Calculated properties

Al1 N1, +1.6% biaxial strain in the (10-10) plane, other dimensions held by PBE+D3(BJ) (remark: without LO-TO splitting) -> highest Γ-point phonon frequency 698 1/cm; vs measured: Al1 N1 (F-43m): highest zone-centre phonon = 646 cm⁻¹ (film, infrared spectroscopic ellipsometry)